[DFT (LDA)] CeCo2Al3 [P6/mmm]: mean atomic volume = 15.1 Å3/atom
[HISS] YRu2Cd3 [P6/mmm]: mean atomic volume = 19.8 Å3/atom
[MACE-MPA-0 (machine-learned potential)] RbYbSe2 [R-3m], (0001)-plane biaxial strain: +0.5% (remark: doubtful: it relaxed to a cell whose proportions differ from the given one's by over 8%): mean atomic volume = 33.3 Å3/atom
[DFT (LDA)] CBr3F [Pnma]: mean atomic volume = 21.0 Å3/atom
[DFT-r2SCAN] 2H-AgGaO2: mean atomic volume = 12.0 Å3/atom [experimental value: AgGaO2 (Pna21): volume = 13.59 Å³/atom (293 K, diffraction)]
[SevenNet-l3i5 (machine-learned potential)] GdCoPb5 [P4/mmm], (001)-plane biaxial strain: -1%: mean atomic volume = 26.7 Å3/atom
[r2SCAN+D3(BJ)] K2AgAuSe2 [C2/m]: mean atomic volume = 28.1 Å3/atom
[SG4] Sc4ZrNi5 [P4/mmm]: mean atomic volume = 15.5 Å3/atom
[TPSS] Cu3Au-type TiIr3: mean atomic volume = 14.3 Å3/atom [experimental value: volume = 14.36 Å³/atom (diffraction)]
[DFT-HSE06] Sc4SnSe3 [Cmmm], (010)-plane biaxial strain: -1.5%: mean atomic volume = 20.9 Å3/atom
[DFT-r2SCAN] ordered PbS0.75Te0.25 [Cmmm]: mean atomic volume = 28.7 Å3/atom
[PET-OMat-S (machine-learned potential)] Ba2YAgO4 [P4/mmm], pressurized to 5 GPa: mean atomic volume = 19.5 Å3/atom
[MACE-MPA-0 (machine-learned potential)] Pb3CdSe4 [P4/mmm], (100)-plane biaxial strain: -1%: mean atomic volume = 28.3 Å3/atom
[DFT (LDA)] InGa2AlSb4 [I-4]: mean atomic volume = 29.1 Å3/atom
[DFT (LDA)] cubic Na3SbSe4 [I-43m], at 4.5 GPa: mean atomic volume = 21.6 Å3/atom [experimental value: Na3SbSe4 (I-43m) at ambient pressure: volume = 26.38 Å³/atom (diffraction)]
[DFT-r2SCAN] ordered Ge0.5Si0.5C [P3m1]: mean atomic volume = 11.5 Å3/atom
[DFT-r2SCAN] CScMo [P3m1]: mean atomic volume = 14.7 Å3/atom
[DFT-PBEsol] SnSi8C [R3m], under uniaxial strain of -2.4% in the [11-20] direction: mean atomic volume = 19.0 Å3/atom
[MACE-MPA-0 (machine-learned potential)] Hg2CuTi-type Mn2CoGe, under uniaxial strain of +2.4% in the [110] direction: mean atomic volume = 12.0 Å3/atom
[DFT (LDA)] Na3Tl3Ga2N6 [P-6]: mean atomic volume = 15.2 Å3/atom
[HSE06+D3] LiYI4 [P-1]: mean atomic volume = 38.4 Å3/atom
[PET-MAD-S 1.6 (machine-learned potential)] Sr2Au6Ge [Fm-3m]: mean atomic volume = 22.5 Å3/atom
[DFT-r2SCAN] MnSO4 [Cmcm], (001)-plane biaxial strain: -3.6%: mean atomic volume = 11.6 Å3/atom [experimental value: unstrained MnSO4 (Cmcm): volume = 12.09 Å³/atom (diffraction)]
[N12] ZrMoCrN3 [Imm2]: mean atomic volume = 10.0 Å3/atom